Simulation summary

rhombohedral antimony (R-3m, No. 166), +2% biaxial strain in (0001), no Poisson relaxation; PBE+D3 (remark: without LO-TO splitting); ω_max(Γ): 141 cm-1; vs measured: unstrained Sb (R-3m): highest zone-centre phonon = 155.8 cm⁻¹ (single crystal, 7 K, femtosecond pump-probe reflectivity)
W2IrPt (Pmm2); SevenNet-l3i5 (machine-learned potential); formation energy per atom: -0.30 eV atom⁻¹
VSnSe4, sheet, +1% uniaxial strain along a shortest lattice vector; DFT-LDA; net magnetic moment μ: 0.00 μ_B/atom
HfTi3Nb2N6 (P3m1, No. 156), at 2 gigapascals; DFT (PBEsol); cell length a: 3.037 Å; lattice parameter c: 15.03 Å; ρ_calc: 8.189 g cm⁻³; mean NN distance: 2.143 Å; shortest Hf–X distance (X in the first shell): 2.187 Å; distance from Hf to its farthest first-shell neighbor: 2.200 Å